Within PBE, paraelectric SnPS3 (ε_biax = +0.75% in the (001) plane) is found to have a mean atomic volume of 24.5 Å³ per atom. Measurements on unstrained SnPS3 (P21/c) find a volume of 22.66 Å³/atom (diffraction).

Within PBE+U, PbFeCr4O8 (#119) is found to have a mean atomic volume of 12.2 Å³ per atom.

Zn2SeTe (Pm) (Pm order with 56% unlike pairs) was studied in Stillinger-Weber (force field), where its mean atomic volume equals 25.6 Å³ per atom.

Sr2OSe (R-3m) was studied in PET-MAD-S 1.6 (machine-learned potential), where its mean atomic volume equals 23.2 Å³ per atom.

Ba2TiSnO6 (#225) was studied in PET-OMAD-S (machine-learned potential), where its mean atomic volume equals 13.3 Å³ per atom.

BaO2 (barium peroxide) (#62) was studied in PET-MAD-S 1.6 (machine-learned potential), where its mean atomic volume equals 16.6 Å³ per atom. Experimentally, BaO2 (I4/mmm) has a volume of 16.52 Å³/atom (diffraction).

Ge4SSeTe2 (#6) (P = 4.5 GPa) was studied in rev-vdW-DF2, where its mean atomic volume equals 22.4 Å³ per atom.

Within PET-OMat-S+D3(BJ) (machine-learned potential), InTe (indium monotelluride) (#12) is found to have a mean atomic volume of 30.5 Å³ per atom. As measured, InTe (Fm-3m) has a volume of 29.22 Å³/atom (diffraction).

wurtzite magnesium telluride (#186) (ε_biax = -1% in the (0001) plane) was studied in PET-OMat-S (machine-learned potential), where its mean atomic volume equals 34.1 Å³ per atom. Experimentally, unstrained MgTe (P63mc) has a volume of 32.42 Å³/atom (diffraction).

Fe2GaO4 (#74) was studied in MACE-MPA-0 (machine-learned potential), where its mean atomic volume equals 11.3 Å³ per atom.

Within PET-OMat-S (machine-learned potential), Pb2HfTiO6 (#99) (ε_biax = +1% in the (001) plane) is found to have a mean atomic volume of 14.0 Å³ per atom.

Ti2AlO4 (Fd-3m) was studied in PBEsol, where its mean atomic volume equals 10.1 Å³ per atom.

Within PBEsol, Li3VO4 (Pmn21) (+0.75% biaxial strain in the (001) plane) is found to have a mean atomic volume of 10.6 Å³ per atom. Experimentally, unstrained Li3VO4 (Pmn21) has a volume of 10.65 Å³/atom (diffraction).

Cr6ZnGeC2 (#123) was studied in MACE-MPA-0 (machine-learned potential), where its mean atomic volume equals 11.4 Å³ per atom.

Within PBE, rutile-type ZrO2 (P42/mnm) (+2.4% biaxial strain in the (001) plane) is found to have a mean atomic volume of 13.5 Å³ per atom. Experimentally, unstrained ZrO2 (P21/c) has a volume of 11.88 Å³/atom (diffraction).

B2 ScIr was studied in LAK, where its mean atomic volume equals 17.1 Å³ per atom. In the lab, it shows a volume of 16.48 Å³/atom (diffraction).

Mo2S2SeTe (#156) (ε_biax = -1% in the (0001) plane) was studied in rev-vdW-DF2, where its mean atomic volume equals 20.0 Å³ per atom.

Within SCAN, In (indium) (#225) is found to have a mean atomic volume of 25.7 Å³ per atom. When In (I4/mmm) is measured, the volume is 26.14 Å³/atom (diffraction).

Within GFN1-xTB (tight binding), ordered CuCl0.5Br0.5 (#156) (ε_biax = -0.8% in the (0001) plane) is found to have a mean atomic volume of 22.4 Å³ per atom.

Pb2TiAsO6 (#225) (P = 4 GPa) was studied in r2SCAN, where its mean atomic volume equals 12.0 Å³ per atom.

Within PET-OMAD-S (machine-learned potential), Li4NbO4 (#87) (P = 12 GPa) is found to have a mean atomic volume of 9.4 Å³ per atom.

GeMoCSn (#25) was studied in PET-OMat-S (machine-learned potential), where its mean atomic volume equals 19.4 Å³ per atom.

Within PBEsol, Na2PtGeO4 (P-3m1) is found to have a mean atomic volume of 14.2 Å³ per atom.

CePbSc2O6 (#155) was studied in SevenNet-0 (machine-learned potential), where its mean atomic volume equals 13.5 Å³ per atom.